First-principles data

formula, space group, case, measured, functional, calculated band-gap energy [eV]
Y2RuZnC, P4/mmm, "+2% biaxial strain in the (100) plane, other dimensions held", -, optPBE-vdW, 0.00
orthorhombic LaO3Ti, -, +6.75% shear strain between [010] and [001], "unstrained LaO3Ti (Pnma): band gap 0.2 eV (300 K, optical conductivity)", DFT (r2SCAN), 0.00
RuCoCuAl, P4mm, +3% shear strain between [001] and [110], -, PBEsol+SOC, 0.00
ordered Mg2SI1.5Br0.5, "Cm, no. 8", on the lattice of Mg4Se2I3Br, -, GW (G0W0 from r²SCAN), 4.48
ordered Sr3Si0.75Ge0.25O, "Pm, no. 6", -1.5% uniaxial strain along [001], -, DFT (r2SCAN), 0.53
CdPbSe2, "P3m1, no. 156", at 8 GPa, -, DFT (PBEsol), 0.15
Ga8TeSe4S3, P3m1, -, -, evGW0@r²SCAN, 1.51
Al2PSb, I-42d, "-2.4% uniaxial strain along [100], other dimensions held", -, M06-2X, 3.69
Al2As3Ga4Sb3, "P3m1, no. 156", "+3% biaxial strain in the (0001) plane, other dimensions held", -, N12-SX, 0.19
Hf2KLaO6, "Fm-3m, no. 225", -, -, PBE0@PBE, 5.66
CGe6Si5, "P3m1, no. 156", -, -, SOGGA, 0.00
In3Ga2As3Sb2, I-4m2, -0.8% uniaxial strain along [100], -, sX-LDA, 0.00
AuBa4CuSi6, "Fmm2, no. 42", -, -, DFT (PBEsol), 0.00
Br6In2RbY, "R3, no. 146", "+1.6% biaxial strain in the (10-10) plane, other dimensions held", -, hybrid DFT (HSE06), 4.19
Zr4FeCo, I422, -, -, MVS, 0.00
AuHgSc, "Cmcm, no. 63", -, -, SG4, 0.00
Mg3ZnV2O8, R-3m, -, -, LAK, 0.00
ordered CdAl1.5Ga0.5Te4, "C2, no. 5", -, -, mBEEF, 2.06
Ba2La2O5, "P2_1/c, no. 14", "+1.5% biaxial strain in the (001) plane, other dimensions held", -, DFT (PBEsol), 3.72
Pb3STe2, "Immm, no. 71", -, -, mTASK, 1.51
AgIr6Ni, "P4/mmm, no. 123", -, -, optB88-vdW, 0.00
CoRu7, "Fm-3m, no. 225", -0.8% biaxial strain in the (001) plane, -, DFT (PBEsol), 0.00
C12F8N4O2, "C2/m, no. 12", -, -, HSE06+D3(BJ), 2.30
ordered ZrIrAl1.5Ga0.5, "Cm, no. 8", +3% biaxial strain in the (010) plane, -, DFT (r2SCAN), 0.00
K2NiH4, I4/mmm, -, -, DD-PBE0, 4.72
Lu2Ni2O7, Fd-3m, -, -, hybrid DFT (HSE06), 1.92
yavapaiite-type BaO8P2Zr, -, -, -, hybrid DFT (HSE06), 6.17
Nb2MnAu9, P4/mmm, -, -, DFT (r2SCAN), 0.00
CoFe3N4, "P-43m, no. 215", +0.5% biaxial strain in the (001) plane, -, DFT (PBEsol), 0.00
Sc2S3, Fddd, +1.6% uniaxial strain along [001], "unstrained Sc2S3 (Fddd): band gap 2.53 eV (powder, diffuse reflection spectroscopy)", LC-ωPBE, 6.70
InSe, -, "sheet, +0.8% uniaxial strain along a shortest lattice vector", -, PBE0@PBE, 2.80
AgCd5, "I4/mcm, no. 140", -, -, DFT-LDA, 0.00